[HSE06] ordered Hf1.5Ti0.5N (Amm2, No. 38), +1% biaxial strain parallel to (001): density of states within about 0.2 eV of the Fermi level = 0.315 states/eV per atom
[PBEsol] Sc6Co3AsP2 (C2), at 5 GPa: volume = 15.6 Å³ per atom
[MN12-SX] Cu3Ge (Pm-3m), +2.25% shear strain between [001] and [110]: density of states within about 0.2 eV of the Fermi level = 0.231 states/eV per atom, mean Fermi velocity = 13.11 10⁵ m/s
[PET-OMat-S (machine-learned potential)] Al5Ga2P6As (R3m, No. 160): volume = 21.2 Å³ per atom
[vdW-DF] HfZn3AlGa2 (C2/m, No. 12), C2/m ordering, 33% unlike pairs (remark: doubtful: it includes the strain energy of another functional's geometry): formation energy = -0.15 eV per atom
[PET-OMat-S (machine-learned potential)] TaTiIr10 (Pmmm, No. 47), +1% biaxial strain parallel to (001): energy relative to the unstrained cell = 4.639 meV/atom, mean in-plane stress, positive in tension = 4.934 GPa
[r2SCAN] Ni2Fe2Co3 (R3m, No. 160): formation energy = 0.00 eV per atom
[r2SCAN] Nb6MoPd (Cmmm, No. 65), at 12 gigapascals: volume = 16.3 Å³ per atom
[mTASK] NaMg2AlSeS3 (Cm), +2% biaxial strain in the (010) plane: electron effective mass = 0.46 electron masses
[HSE06+D3] C10H8N2S2 (P21/c): calculated band gap = 3.78 eV
[PET-MAD-S 1.6 (machine-learned potential)] La2NSF (C2/m): formation energy = -2.78 eV per atom
[BEEF-vdW] BaPb2Hf3O9 (Cmmm): formation energy = -2.91 eV per atom
[HSE06+D3] carbon dioxide-III (Cmce, No. 64), at 6 gigapascals (remark: doubtful: two programs disagree under rVV10): calculated band gap = 8.40 eV
[r2SCAN] Ba3Hg4Ge2 (C2/m): mean distance from the Hg site to its 3 nearest neighbours = 2.853 Å
[LC-ωPBE] dibarium diphosphate (C2/m, No. 12): calculated band gap = 12.00 eV
[TM] UCoGa5 (P4/mmm, No. 123): largest spin moment on one atom = 1.968 μB
[PBEsol] Pd3Zn (Cmmm, No. 65): density of states within about 0.2 eV of the Fermi level = 0.839 states/eV per atom, mean Fermi velocity = 3.866 10⁵ m/s, shear modulus (Hill average) = 58.92 GPa, Young's modulus (Hill average) = 159.9 GPa, Poisson's ratio (Hill average) = 0.357, longitudinal speed of sound in a polycrystal = 4.852 km/s
[PBEsol] KSnBi (P63mc) (remark: doubtful): mean electronic relative permittivity = 16.74, long-wavelength refractive index (mean over directions) = 4.091
[HSE06] Mo4AlGeC2 (P-6m2): volume = 13.1 Å³ per atom
[r2SCAN] Mn3GeSn2 (P6/mmm, No. 191), spin polarization neglected: density of states within about 0.4 eV of the Fermi level = 1.556 states/eV per atom, energy relative to the ferromagnetic start = 894.1 meV per Mn atom
[r2SCANh] SnIBr2 (C2/m, No. 12), -1% biaxial strain parallel to (001): calculated band gap = 2.90 eV
[PBEsol+DMFT] MnFe2CoNi2 (Pmmm, No. 47), constrained to the MnFe2PtNi2 lattice: largest lasting moment of a d shell in the paramagnet = 3.455 μB, largest instantaneous moment of a d shell = 3.633 μB
[r2SCAN+rVV10] Mg2Pt9Ni (P4/mmm): volume = 14.7 Å³ per atom
[PBEsol] MnCo8 (I4/mmm, No. 139): magnetic moment = 1.79 μB per atom
[r2SCAN+rVV10] rhodium monogermanide (P6_3mc, No. 186): calculated band gap = 0.00 eV; vs experimental value: RhGe (P213): band gap 0 eV (metallic, no gap)
[r2SCAN] nickel(IV) oxide (Fm-3m, No. 225): density of states within about 0.2 eV of the Fermi level = 0.736 states/eV per atom, mean Fermi velocity = 2.752 10⁵ m/s
[HSE06+D3] BiN2F5 (Immm, No. 71), +3% biaxial strain parallel to (100): lattice constant a = 4.266 Å, lattice constant b = 7.861 Å, lattice constant c = 9.295 Å, density = 3.537 g/cm³, mean distance to the nearest neighbour = 1.766 Å, shortest distance from Bi to its first shell of neighbours = 1.958 Å
[PBEsol] BaCuSnF6 (C2, No. 5): formation energy = -2.45 eV per atom
[mTASK] Y6PdIn2 (P-62m, No. 189): density of states within about 0.2 eV of the Fermi level = 1.020 states/eV per atom
[HSE06] Y2Ir6B (Fm-3m, No. 225), +2% biaxial strain in (001), no Poisson relaxation: density of states within about 0.2 eV of the Fermi level = 0.351 states/eV per atom, energy relative to the unstrained cell = 20.35 meV/atom, mean in-plane stress, positive in tension = 10.21 GPa
[r2SCAN] NbMo5 (Cmmm, No. 65): volume = 16.0 Å³ per atom
[r2SCAN] ZnPd2In (Fm-3m): volume = 15.8 Å³ per atom